Calculated properties

We ran r2SCAN on tetragonal W4Ge3 in P4/nmm, tetragonal and found that its volume is 15 Å³/atom.
When trigonal In2SbTe5 in P-3m1, trigonal is calculated with r2SCAN+rVV10, the volume is 34 Å³/atom.
When orthorhombic Ga2Se3 is calculated with r2SCAN+rVV10, the volume is 25 Å³/atom. As measured, Ga2Se3 (Cc) has a volume of 24.56 Å³/atom (diffraction).
We ran r2SCAN on orthorhombic MoGa2Si in Cmcm, orthorhombic and found that its volume is 16 Å³/atom.
We ran r2SCAN on tetragonal BaGdO in P4/nmm, tetragonal and found that its volume is 35 Å³/atom.
When hexagonal ScN in P63/mmc, hexagonal is calculated with r2SCAN, the volume is 11 Å³/atom. Measurements on ScN (Fm-3m) find a volume of 10.94 Å³/atom (diffraction).
When monoclinic CaRuSb2Te6 in Pm, monoclinic is calculated with r2SCAN, the volume is 32 Å³/atom.
When monoclinic Fe8O9(OH)6 in C2/m, monoclinic is calculated with r2SCAN+U+rVV10, the volume is 9 Å³/atom.